DFT results

Formula & Symmetry & System & Functional & Remark & Result & expt. \\
\hline
Co$_{2}$V$_{2}$O$_{7}$ & P$\bar{1}$ & - & r²SCAN & - & average volume per atom 12 Å3/atom & Co2V2O7 (P21/c): volume 11.71 Å³/atom (diffraction) \\
ordered K$_{0.5}$Li$_{0.5}$Ni$_{3}$SbO$_{6}$ & C2/m & - & r²SCAN+U & - & bulk modulus K 77 GPa & - \\
CsCo$_{3}$O$_{6}$ & P6$_{3}$/mcm & - & r²SCAN & - & bulk modulus K 73 GPa & - \\
Cu$_{31}$DyO$_{48}$ & R3, No. 146 & - & HSE & - & ΔE$_{f}$ -0.3 eV/atom & - \\
CuAl3O6 & Cm & - & HSE & - & calculated bandgap 2.5 eV & - \\
scheelite ThGeO$_{4}$(001) surface & - & against: GaAs & r²SCAN & - & IE (semilocal DFT) 7.39 eV; electron affinity at the semilocal level 2.46 eV & - \\
Tl$_{8}$Ru$_{8}$O$_{27}$ & C2 & - & r²SCAN+U & - & largest local moment 1.20 μ_B; μ$_{0M}$ 0.00 T; energy of the lowest non-ferromagnetic order relative to the ferromagnetic state -26 meV per magnetic atom & - \\
NbWO$_{4}$ & P$\bar{1}$ & - & r²SCAN & - & calculated bandgap 0.0 eV & - \\
Sm$_{2}$Te$_{3}$O$_{12}$ & P$\bar{3}$m1 & - & r²SCAN & 4f moments left out & net spin moment 0.0 μ_B/atom & - \\
Al$_{2}$Nb$_{6}$O$_{11}$ & P$\bar{3}$m1 & - & HSEsol & - & ΔE$_{f}$ -2.7 eV/atom & - \\
CsSc6Sb2Te7 & P-31m & - & r²SCAN+rVV10 & - & ρ 4.56 g cm⁻³; signed distance to the hull of all other phases (positive above) 76 meV/atom; cohesive energy 4.38 eV/atom; electronic density of states at the Fermi level N(E$_{F}$) 0.26 per eV per atom & - \\
Ti$_{8}$CN$_{7}$ & Fm$\bar{3}$m & - & r²SCAN & - & ρ 5.36 g cm⁻³; signed distance to the hull of all other phases (positive above) 1 meV/atom; cohesive energy 6.75 eV/atom; electronic density of states at the Fermi level N(E$_{F}$) 0.38 per eV per atom & - \\
dolomite CaMg(CO$_{3}$)$_{2}$ & - & - & r²SCAN & - & bulk modulus K 99 GPa & bulk modulus 94 GPa (dolomite) \\
Ba2TeSe & R-3m & (10-14) surface & r²SCAN+rVV10 & - & VBM depth below vacuum 4.4 eV & - \\
Ti$_{2}$GeSi$_{2}$Te & P4mm & - & r²SCAN & - & average volume per atom 18 Å3/atom & - \\
Mg$_{3}$HgB$_{6}$O$_{13}$ & R3m & - & HSE & - & calculated bandgap 4.8 eV & - \\
RbGaSe$_{2}$(110) surface & I4/mcm & - & r²SCAN & - & surface energy σ 0.2 J m-2 & - \\
Li5ScS4 & Pmmn & - & r²SCAN & - & ΔE$_{f}$ -1.6 eV/atom & - \\
eta-carbide Nb$_{3}$Cr$_{3}$C & - & - & r²SCAN & - & calculated bandgap 0.0 eV & - \\
LaMg$_{2}$Si$_{2}$ & P4/mmm & - & r²SCAN & - & ΔE$_{f}$ -0.5 eV/atom & - \\
Mg$_{7}$MoInSn$_{7}$Sb$_{16}$(011) surface & P1 & - & r²SCAN+rVV10 & - & surface energy σ 0.5 J m-2 & - \\
Cu$_{2}$Cd$_{5}$GaS$_{8}$ & P$\bar{4}$2m & - & r²SCAN & - & rigidity modulus 18 GPa; Young's modulus of elasticity 50 GPa & - \\
Pd$_{4}$Au$_{2}$Hg$_{2}$Sb(150) surface & Cmmm & - & r²SCAN & - & surface energy σ 0.7 J m-2 & - \\
Ho$_{3}$Ni$_{6}$Ge$_{2}$ & Im$\bar{3}$m & compare: mixture & RPBE & 4f levels left out & RPBE equilibrium volume 16.18 Å3/atom; E$_{form}$ (GGA-RPBE) -0.569 eV/atom & - \\